Computed values

La2WN4 (Fddd, no. 70) | DFT-HSE06 | calculated band gap Eg 2.4 eV
Ti3In (P4/mmm, no. 123) | HSE12s | calculated band gap Eg 0.0 eV
delafossite InCuO2 (R-3m) | evGW0@r2SCAN | calculated band gap Eg 1.8 eV
Be2Al2Si2P5N (P1), -2.4% uniaxial strain along [100] | M08-HX | calculated band gap Eg 3.7 eV
Al2Te2BrI (P1) | DFT (LDA) | calculated band gap Eg 1.6 eV
TlCu2InCl6 (R-3, no. 148), at 1 GPa | DFT-PBEsol | calculated band gap Eg 1.3 eV
Rb4HCl2Br (P2/m, no. 10), on the lattice of Cs4HCl2Br | PBEsol0 | calculated band gap Eg 4.4 eV
LaNbO4 (lanthanum niobate) (Cmc21, no. 36) | DFT-r2SCAN | calculated band gap Eg 3.4 eV [measured: LaNbO4 (monoclinic fergusonite, C2/c): band gap 4.35 eV (powder, UV-vis diffuse reflectance)]
Ca3Y2ScPt6 (C2) | DFT (LDA) | calculated band gap Eg 0.0 eV
WSi2C3 (Imm2), +1.5% uniaxial strain along [001], other dimensions held | DFT-HSE06 | calculated band gap Eg 0.0 eV
Hf2PdAl3 (R-3m, no. 166) | DFT-HSE06 | calculated band gap Eg 0.0 eV
Cs2H2S (I4/mmm, no. 139), on the lattice of Rb2H2S | DFT-PBEsol | calculated band gap Eg 2.5 eV
Ba2AuBi (Fm-3m, no. 225) | vdW-DF2 | calculated band gap Eg 0.6 eV
Sr2AlO3H (I4mm, no. 107) | v2-sregTM | calculated band gap Eg 3.7 eV
BaSrTa2N2S4 (I4mm, no. 107) | DFT-HSE06 | calculated band gap Eg 0.7 eV
Ag2LiGaF6 (Fm-3m) | DFT-HSE06 | calculated band gap Eg 4.2 eV